Simulation summary

At the r²SCAN+D3(BJ) level, chlorine replacing tellurium (site 1 of 3) in Hf$_{2}$ZrSe$_{3}$Te$_{3}$ (P3m1, trigonal) (doped with 8.33% chlorine) shows a lattice constant a of 3.833 Å, a c lattice constant of 19.50 Å, an average distance from the impurity site to the 3 nearest atoms of 2.672 Å and a volumetric strain based on volume per atom of -0.888 %.

According to rev-vdW-DF2, bismuth replacing tellurium (site 3 of 3) in TaMoSTe$_{3}$ (P3m1, trigonal) (doped with 8.33% bismuth) (remark: doubtful: the average over energy may be far from the value at the Fermi level itself, and can even change the other way) has an electronic density of states near the Fermi level (within about 0.4 eV) of 0.542 states/eV per atom.

At the DFT (LDA) level, FeBr$_{3}$ (R$\bar{3}$, rhombohedral) shows a largest on-site spin moment of 3.643 μB. In the lab, it shows an ordered moment of 4.9 μB (single crystal, for Fe, 4.8 K, single-crystal neutron diffraction).

At the vdW-DF-C09 level, bromine replacing selenium in ordered PtSSe$_{0.5}$Te$_{0.5}$ (Pm, monoclinic) (1 out of 4) shows an electronic density of states near the Fermi level (within about 0.4 eV) of 0.317 states/eV per atom.

According to DFT-PBE, Al3GaO6 (R-3) has a ρ of 4.267 g/cc, an average nearest-neighbor distance of 1.879 Å, a lattice constant a of 4.929 Å, a c lattice constant of 13.69 Å, an average bond length from Al to its 6 closest atoms of 1.942 Å and an average bond length from Ga to its 6 closest atoms of 2.017 Å.

According to PET-MAD-S 1.6 (machine-learned potential), a neutral native tin interstitial in alpha-SnO (Sn-rich limit, 32-atom supercell) (remark: doubtful: it includes the strain energy of another functional's geometry) has a ΔE$_{f}$ of 4.26 eV.

According to DFT-r2SCAN, barium replacing strontium in SrAl$_{4}$ (I4/mmm, tetragonal) (1 out of 5) has an electronic density of states near the Fermi level (within about 0.4 eV) of 0.251 states/eV per atom.

According to HSE06@PBE, the (111) surface of cuprite-type Ag2O (Pn-3m) (10.7 Å film) has a computed bandgap of 1.43 eV. When bulk Ag2O (Pn-3m) is measured, the band gap is 1.2 eV (300 K).

At the DFT-PBE level, an atomically thin sheet of SnBiSbTe$_{4}$ (R3m, rhombohedral) (2L) (remark: doubtful) shows an electron affinity of 4.27 eV.

At the PBE+D3(BJ) level, the ZB GaAs (110) surface (d$_{slab}$ = 6.1 Å) shows a valence band maximum below the vacuum level of 4.98 eV. In the lab, the (110) surface of GaAs (F-43m) shows an ionisation energy of 5.47 eV ((110) face, 300 K, photoelectric threshold).

At the DFT-HSE06 level, the SnSi$_{3}$CGe$_{3}$ (010) surface (Cm, monoclinic) (d$_{slab}$ = 11.4 Å) (remark: doubtful) shows a vacuum work function of 4.44 eV.

At the revPBE level, the wurtzite CdTe (10$\bar{1}$0) surface (P6$_{3}$mc, hexagonal) (d$_{slab}$ = 12.1 Å) (remark: doubtful: it includes the strain energy of another functional's geometry) shows an E$_{surf}$ of 0.12 J m-2.